DFT results

According to r2SCAN+rVV10, In₂GeS₄ (Imma, no. 74) has a compression modulus of 70 GPa. At the r2SCAN+rVV10 level, MoTe₂O₇ (P2₁/c, no. 14) shows a compression modulus of 34 GPa. At the r2SCAN level, Sc2S3 (P-1) shows a compression modulus of 75 GPa. At the r2SCAN+rVV10 level, GeSi₄H₂Br (C2/m, no. 12) shows a compression modulus of 25 GPa. At the r2SCAN level, PdAuPbP2 (Cmcm) shows a compression modulus of 92 GPa. At the r2SCAN+rVV10 level, CsSc10Hf4Te24 (C2/m) shows a compression modulus of 24 GPa. At the r2SCAN+rVV10 level, Cs2TiO3 (Cmcm) shows a compression modulus of 40 GPa. At the r2SCAN level, CoSi₄ (P3₁21, no. 152) shows a compression modulus of 133 GPa. According to r2SCAN, Sc₂Ti₂O₇ (C2/m, no. 12) has a compression modulus of 147 GPa. According to r2SCAN, Ni₃Ga₃Sn (P3̄m1, no. 164) has a compression modulus of 82 GPa. At the r2SCAN level, CuPt3O4 (Cmmm) shows a compression modulus of 193 GPa. At the r2SCAN level, Hf₉W₄Se (P6₃/mmc, no. 194) shows a compression modulus of 141 GPa. According to r2SCAN, Heusler Ru₂VSi has a compression modulus of 274 GPa. According to r2SCAN, TaB (Pnma) has a compression modulus of 301 GPa. Experiment gives TaB (Cmcm) a bulk modulus of 302 GPa (compression measurement). According to r2SCAN, Si2Te3Se (I-4) has a compression modulus of 3 GPa. According to r2SCAN, Zr₅AgIn₃ (P6₃/mcm, no. 193) has a compression modulus of 103 GPa.